C13H16Ru (P-1): calculated and measured properties

Volume. Measurements give 8.54 Å³/atom (100 K, diffraction). Calculations give 8.294 Å³/atom with r2SCAN+D3(BJ), 8.283 Å³/atom with optB88-vdW, 8.319 Å³/atom with rVV10, 7.929 Å³/atom with PET-OMAD-S+D3(BJ) (machine-learned potential) and 8.2 Å³/atom with r2SCAN+rVV10.